DFT results

SrPb3Te4 (Pm-3m)
functional: PBEsol
average volume per atom: 34.2 Å³ per atom

ordered Zr0.25Ti0.75N (Pm-3m)
functional: r²SCAN
electron-phonon mass enhancement parameter λ: 0.920
electron mean free path (EMFP) at 300 K: 2.867 nm

ordered Ta0.5Nb0.5C (P-6m2)
functional: PET-OMAD-S (machine-learned potential)
K0: 265 GPa

hexagonal diamond Si (P63/mmc), at 2 GPa
functional: GW (G₀W₀@PBE)
calculated direct band gap: 1.706 eV
observed: Si (diamond, Fd-3m) at ambient pressure: smallest direct gap 3.4 eV (approximate)

Heusler NbRu2Al
functional: LDA
E_f: -0.62 eV/atom

fluorite-type PtAl2, biaxially strained by +4.5% in the (110) plane, cell otherwise fixed
functional: PBEsol
lowest optical-branch frequency at the BZ center (negative for an imaginary mode): 183.0 cm⁻¹
electron-phonon mass enhancement parameter λ: 0.450
electron mean free path (EMFP) at 300 K: 11.57 nm

TiRuNiSi2 (I-4m2)
functional: PET-OMAD-S (machine-learned potential)
average volume per atom: 13.7 Å³ per atom

Ti2ScN (P63/mmc)
functional: PET-OMat-S (machine-learned potential)
VRH shear modulus G: 49.64 GPa
isotropic Young's modulus in the Voigt–Reuss–Hill (VRH) scheme: 129.0 GPa
single-crystal elastic constant C11: 204.5 GPa
single-crystal elastic constant C12: 73.14 GPa
single-crystal elastic constant C13: 49.32 GPa
single-crystal elastic constant C33: 212.4 GPa

rocksalt InTe
functional: PBEsol
DOS within ~0.2 eV of EF: 0.451 states/eV per atom
mean magnitude of the group velocity on the Fermi surface: 10.28 10⁵ m/s

AlAs, uniaxial strain ε = +1.5% along [001]
functional: PBE
lowest optical-branch frequency at the BZ center (negative for an imaginary mode): 344.1 cm⁻¹

α-LiAlO2 (R-3m), external pressure of 3 GPa
functional: HSE06@PBE
calculated direct band gap: 8.613 eV

AgTlSe2 (I-42d)
functional: PET-OMAD-S (machine-learned potential)
remark: without LO-TO splitting
highest-frequency Γ mode without LO–TO splitting: 177 cm⁻¹

TiCu2Ga (Fm-3m)
functional: PBEsol
K0: 151 GPa

AlSb (F-43m), +2.25% uniaxial strain along [111]
functional: PBEsol
average volume per atom: 29.5 Å³ per atom
observed: unstrained AlSb (F-43m): volume 28.86 Å³/atom (diffraction)

Cu2As (P4/nmm)
functional: PBEsol
DOS within ~0.2 eV of EF: 0.335 states/eV per atom

zincblende ZnS, uniaxial strain ε = -1% along [110]
functional: HSE06@PBE
calculated direct band gap: 3.386 eV
observed: unstrained ZnS (zincblende, F-43m): band gap 3.66 eV (300 K)

antifluorite Li2S (Fm-3m), external pressure of 20 GPa
functional: HSE06@PBE
calculated band gap Eg: 4.02 eV

cubic BN, (001) biaxial strain, ε = -4.5%
functional: GW (G₀W₀@PBE)
calculated direct band gap: 11.07 eV
observed: BN (hexagonal (layered), P63/mmc): smallest direct gap 6.42 eV (film, 300 K, photocurrent excitation spectroscopy)

MgCN2 (R-3m)
functional: PBEsol
remark: without LO-TO splitting
highest-frequency Γ mode without LO–TO splitting: 2146 cm⁻¹

TaRhCo2 (P4/mmm)
functional: MACE-MPA-0 (machine-learned potential)
lowest optical-branch frequency at the BZ center (negative for an imaginary mode): 111.8 cm⁻¹

CaMg2Sb2 (P-3m1), at 2 GPa
functional: LDA
electron effective mass m*: 0.29 m0

NbWMo2 (Cmmm)
functional: PBEsol
remark: without LO-TO splitting
highest-frequency Γ mode without LO–TO splitting: 253 cm⁻¹

GaAl2P2Sb (I-4m2)
functional: PET-OMat-S+D3(BJ) (machine-learned potential)
E_f: -0.29 eV/atom

YGa2 (P6/mmm)
functional: PBE
DOS within ~0.2 eV of EF: 0.432 states/eV per atom
mean magnitude of the group velocity on the Fermi surface: 6.258 10⁵ m/s

Pt2CuAg (P4/mmm)
functional: r²SCAN
E_f: -0.01 eV/atom

YZr3B8 (P6/mmm)
functional: PBEsol
density ρ: 5.933 g/cm³
average nearest-neighbor distance ⟨dNN⟩: 2.061 Å
lattice constant a: 6.373 Å
cell length c: 3.573 Å
avg. distance from Y to its 12 NNs: 2.585 Å
avg. distance from Zr to its 12 NNs: 2.558 Å

CsCl-type RbI (Pm-3m)
functional: SCAN
electron effective mass m*: 0.30 m0
observed: RbI (Fm-3m): electron mass 0.365 mₑ (the bare band mass, the polaron's being 0.72)

LiPN2 (I-42d), external pressure of 20 GPa
functional: PET-OMat-S (machine-learned potential)
average κL at 300 K: 77.25 W m-1 K-1
phonon thermal conductivity κph in the plane normal to c at 300 K: 73.25 W m-1 K-1
lattice contribution to the c-axis thermal conductivity at 300 K: 85.25 W m-1 K-1
directionally averaged lattice thermal conductivity at 300 K without isotope scattering: 80.97 W m-1 K-1

wurtzite ZnO (P63mc), +1% uniaxial strain along [0001]
functional: PBEsol
lattice constant a: 3.227 Å
cell length c: 5.277 Å
density ρ: 5.679 g/cm³
average nearest-neighbor distance ⟨dNN⟩: 1.975 Å
shortest Zn nearest-neighbour distance: 1.975 Å
maximum distance from Zn to its first-shell neighbors: 1.982 Å
observed: unstrained ZnO (P63mc): a = 3.252, c = 5.203 Å; unstrained ZnO (zincite, P63mc): density 5.61 g/cm³

T2-MgAl2C2, uniaxial strain ε = -2% along [11-20]
functional: PET-OMat-S (machine-learned potential)
average κL at 300 K: 17.57 W m-1 K-1
phonon thermal conductivity κph in the plane normal to c at 300 K: 19.58 W m-1 K-1
lattice contribution to the c-axis thermal conductivity at 300 K: 13.57 W m-1 K-1
directionally averaged lattice thermal conductivity at 300 K without isotope scattering: 18.08 W m-1 K-1

MgO (Fm-3m)
functional: PBEsol
single-crystal elastic constant C44: 144.2 GPa
ν_VRH: 0.186
polycrystalline P-wave velocity: 9.527 km/s
transverse sound velocity vt of the polycrystalline aggregate: 5.915 km/s
Debye temperature from elastic wave velocities: 920.8 K
observed: C44 156 GPa (periclase, single crystal), Poisson's ratio 0.18 (rock salt, 293 K), longitudinal speed of sound 9.709 km/s (rock salt, 293 K, Hill average of single-crystal constants, resonance), transverse speed of sound 6.041 km/s, Debye temperature 946 K (periclase, single crystal)

zinc-blende CdS (F-43m), +2% biaxial strain in the (111) plane
functional: PBEsol
K0: 55 GPa
observed: unstrained CdS (greenockite, P63mc): bulk modulus 62.7 GPa (single crystal, 298 K, adiabatic)